vdW-DF gives LiScZr2O6 (R3, rhombohedral) a volume of 12.5 Å³ per atom. DFT-r2SCAN predicts that magnesium tantalate (Cmmm, orthorhombic) has a volume of 11.5 Å³ per atom. When MgTa2O6 (P42/mnm) is measured, the volume is 11.38 Å³/atom (diffraction). DFT-PBEsol predicts that Ag2HgSnSSe3 (Cm, monoclinic) has a volume of 26.5 Å³ per atom. DFT-PBEsol gives Co2Ni3Al3 (Amm2) (at 7.5 GPa) a volume of 10.8 Å³ per atom. DFT-r2SCAN predicts that WMo11 (Immm) has a volume of 15.7 Å³ per atom. r²SCAN+D3(BJ) gives C14H24Si2 (C2/m, monoclinic) (at a pressure of 1.5 GPa) a volume of 8.6 Å³ per atom. Experimentally, C14H24Si2 (C2/m) at ambient pressure has a volume of 10.27 Å³/atom (173 K, diffraction). rev-vdW-DF2 gives InGa3P4 (P3m1, trigonal) ((10-10)-plane biaxial strain: -3%) a volume of 21.0 Å³ per atom. DFT-r2SCAN predicts that BiVCl6 (R-3) (+1% uniaxial strain along [0001]) has a volume of 25.1 Å³ per atom. GFN1-xTB (tight binding) predicts that Bi3Se4 (R-3m) (at 1 GPa) (remark: doubtful: it relaxed to a cell whose proportions differ from the given one's by over 8%) has a volume of 25.4 Å³ per atom. When Bi3Se4 (R-3m) at ambient pressure is measured, the volume is 29.67 Å³/atom (diffraction). SCAN gives KPbBr3 (Pnma) a volume of 33.0 Å³ per atom. MACE-MPA-0 (machine-learned potential) gives AlGa (Amm2, orthorhombic) a volume of 18.1 Å³ per atom. DFT-r2SCAN gives Mg2Ga (P-62c) (at 4 GPa) a volume of 18.5 Å³ per atom. In the lab, Mg2Ga (P-62c) at ambient pressure shows a volume of 20.15 Å³/atom (diffraction). DFT-r2SCAN predicts that Li3In2 (R-3m) (-0.5% biaxial strain in the (0001) plane) has a volume of 18.6 Å³ per atom. Experiment gives unstrained Li3In2 (R-3m) a volume of 19.18 Å³/atom (diffraction). DFT-PBEsol predicts that Al6PSb5 (Pmmm, orthorhombic) has a volume of 20.6 Å³ per atom. DFT-PBEsol gives In2GeS (Pmn21, orthorhombic) (at a pressure of 3 GPa) a volume of 25.9 Å³ per atom. DFT-HSE06 gives RbFeF6 (R-3m) a volume of 16.1 Å³ per atom. DFT-PBEsol gives Mg2Cd3S3Se2 (Imm2, orthorhombic) (+0.5% strain applied along the [001] axis) a volume of 25.2 Å³ per atom. PET-OMat-S (machine-learned potential) predicts that Zr8Ir5RhPd2 (Cm) has a volume of 18.7 Å³ per atom. PET-OMat-S (machine-learned potential) predicts that La2RhPdB2N2 (P-4m2) has a volume of 14.3 Å³ per atom. r²SCAN+rVV10 predicts that SnSiC2 (R3m) has a volume of 13.6 Å³ per atom. PET-OMat-S (machine-learned potential) gives Hf5Ti3Ta6 (Pm, monoclinic) a volume of 19.5 Å³ per atom. r²SCAN+D3(BJ) predicts that Hf2NbSe2Te4 (P3m1, trigonal) has a volume of 27.4 Å³ per atom. DFT-r2SCAN predicts that Mg2Ir4InGe3 (P-4m2, tetragonal) has a volume of 17.6 Å³ per atom. SevenNet-0 (machine-learned potential) predicts that PtNi7 (P-6m2) (+1% uniaxial strain along [11-20]) has a volume of 11.5 Å³ per atom.